First-principles data

[optB88-vdW] MoRu2Ag (P4/mmm, No. 123): near-Fermi-level density of states (DOS, window half-width ≈ 0.2 eV) = 1.247 states/eV per atom, mean magnitude of the group velocity on the Fermi surface = 3.907 10⁵ m/s
[LMBJ] SrMg3Si2 (Pn-3m) (remark: doubtful: the gap is so narrow that the bands may be inverted): harmonic average of the effective mass of holes over crystal directions = 1.853 m_0
[LDA] InTaSe4 (P2/c, No. 13) (remark: doubtful: it includes the strain energy of another functional's geometry): formation enthalpy = -0.50 eV/atom
[RS-DDH] AgGaSTe (Cc): calculated direct band gap = 1.440 eV
[r²SCAN+rVV10] K2TeBr4I2 (I4/m): V/N = 35.5 Å³/atom
[r²SCAN+rVV10] Sn3O4 (P2_1/c, No. 14), [001] axis strained uniaxially by -1%: V/N = 16.1 Å³/atom
[AM05] YZrLi2 (Fm-3m, No. 225), constrained to the YZrZn2 lattice: near-Fermi-level density of states (DOS, window half-width ≈ 0.2 eV) = 1.326 states/eV per atom
[PBEsol] GaScIn2N4 (Cm): low-frequency dielectric constant = 58.8
[r²SCAN+D3(BJ)] LiH4WNS4 (I-4, No. 82): average electron effective mass = 0.90 m_0
[r2SCAN] YInGaAlP4 (Pm, No. 6): formation enthalpy = -0.66 eV/atom
[r2SCAN] Cd4MgSe2Te3 (R3m, No. 160): V/N = 32.2 Å³/atom
[r²SCAN+D3(BJ)] NaSr2InI2Br4 (P1, No. 1) (remark: without LO-TO splitting): highest optical phonon frequency at Γ = 152 cm⁻¹
[BLYP] Ti3TaNb2Mo3Al3 (Cmm2, No. 35): formation enthalpy = -0.29 eV/atom
[PBEsol] Al2SSe2 (Cm, No. 8) (remark: doubtful): ⟨ε∞⟩ = 5.891, mean κ_lat (T = 300 K) = 8.514 W/m·K, Tr(κL)/3 at 300 K with zero isotopic mass variance = 8.879 W/m·K, zero-frequency electronic refractive index (directional average) = 2.427
[SevenNet-0+D3(BJ) (machine-learned potential)] K2CaSnGeS4 (Cm, No. 8): V/N = 25.5 Å³/atom
[LDA] Ge2Sb2O (Cmc2_1, No. 36) (remark: doubtful: it relaxed to a cell whose proportions differ from the given one's by over 8%): near-Fermi-level density of states (DOS, window half-width ≈ 0.2 eV) = 0.175 states/eV per atom
[vdW-DF] MgAlInS4 (P222, No. 16): formation enthalpy = -1.21 eV/atom
[BEEF-vdW] RuRhAl2 (P4/mmm, No. 123) (remark: without LO-TO splitting): highest optical phonon frequency at Γ = 338 cm⁻¹
[vdW-DF-C09] TaPSe (Immm, No. 71): near-Fermi-level density of states (DOS, window half-width ≈ 0.4 eV) = 0.404 states/eV per atom
[r²SCAN+SOC] TaNb2Mo2Rh (I4mm, No. 107), at 4 GPa: calculated E_gap = 0.00 eV
[HSE12] ScZrAl (I4mm, No. 107): calculated E_gap = 0.00 eV
[r²SCAN+D3(BJ)] NbBSe (R-3m, No. 166), [1-100] axis strained uniaxially by +1.5%: near-Fermi-level density of states (DOS, window half-width ≈ 0.2 eV) = 0.201 states/eV per atom, E_strain = 2.781 meV/atom, tension-positive uniaxial stress = 3.858 GPa
[r2SCAN] EuAgBi (P63mc): V/N = 28.0 Å³/atom; vs expt.: EuAgBi (P63/mmc): volume = 27.94 Å³/atom (diffraction)
[optB88-vdW] Sc2TaZn6 (P6/mmm, No. 191): formation enthalpy = -0.23 eV/atom